Formula & Space group & Case & Functional & Result & experimental value \\
\hline
HfZr & P-6m2 & - & r2SCAN & volumetric mass density 9.95 g/cm3; decomposition energy (negative if stable) 10 meV/atom; cohesive energy per atom 6.04 eV per atom; N(EF) 0.66 per eV per atom & - \\
Mg2SnGeN4 & Pc & temperature: 300 & r2SCAN & κL along c at 300 K (r2SCAN-BTE) 46.15 W/mK & - \\
CaNb₂O₄ & Pbcm & - & PBE0 & calculated direct band gap 3.08 eV; calculated electronic band gap Eg with SOC included 2.76 eV; volumetric mass density 5.53 g/cm3; decomposition energy (negative if stable) -98 meV/atom & - \\
Lu₂Si₂O₇ & C2/m & - & r²SCANh & volume per atom 12.5 Å³ per atom & volume = 12.51 Å³/atom (293 K, diffraction) \\
Mg3Zr5 & Pmm2 & - & Meep, on r²SCAN & wire-grid PER at 365 nm 27.5 dB; transmittance of the wire-grid polariser at a wavelength of 365 nm 67 % & - \\
Pr3Mg2Ga9 & Immm & - & r2SCAN & formation energy per atom -0.55 eV per atom & - \\
AgZn₂InS₄ & I4̄ & temperature: 300, grain: 20 & HSE06 & lattice thermal conductivity along the c axis at 300 K (BTE, HSE06) 4.95 W/mK & - \\
RuPt₈ & I4/mmm & - & r2SCAN & formation energy per atom -0.01 eV per atom & - \\
Sc₃Se₄ & Cmmm & - & phonons alone in r²SCAN, at 300 K & r2SCAN electron mean free path at 300 K, including any spin-orbit correction 9.2 nm; intrinsic (phonon-limited) resistivity ρe-ph at T = 300 K (r²SCAN plus SOC correction, if any) 28.57 uOhm cm & - \\
Zr4AlC2 & Cmcm & - & r²SCAN, quasi-harmonic to first order & r²SCAN orientation-averaged coefficient of linear thermal expansion at 300 K 6.3 10⁻⁶/K; mean linear CTE (300–1000 K, r2SCAN) 7.08 10⁻⁶/K; average Grüneisen parameter at 300 K (r2SCAN) 1.33; constant-volume thermal pressure coefficient at 300 K from the r2SCAN functional 2.81 MPa/K & - \\
β-VTeO4 & P21/c & - & r²SCAN+U & volumetric mass density 4.95 g/cm3; decomposition energy (negative if stable) 10 meV/atom & - \\
Nb₂Te₄O₁₃ & Pc & - & r2SCAN & volume per atom 15.0 Å³ per atom & Nb2Te4O13 (P-1): volume = 14.45 Å³/atom (diffraction) \\
(110) chalcopyrite LiAlTe₂ surface & - & - & r2SCAN & specific surface energy 0.39 J m-2 & - \\
ZrGeO₄ & I4₁/a & - & r²SCAN+rVV10 & volume per atom 10.4 Å³ per atom & volume = 10.41 Å³/atom (diffraction) \\
TcAl₃ & Immm & - & r²SCAN+rVV10 & volume per atom 14.4 Å³ per atom & - \\
CrSBr & F4̄3m & - & HSE06 & calculated direct band gap 2.44 eV & CrSBr (Pmmn): optical gap = 1.34 eV (295 K, exciton resonance from polarised reflectance) \\